First-principles data

Crystal  Symmetry  Case  Theory  Calculated energy band gap [eV]  experiment
2H delafossite CoAgO2  -  -  LDA+U  1.3  -
orthorhombic Ag2SO4  Fddd  -3% biaxial strain in the (100) plane  DFT (PBEsol)  1.3  unstrained Ag2SO4 (orthorhombic, Fddd): band gap 3.86 eV (powder, 300 K, UV-vis-NIR diffuse reflectance)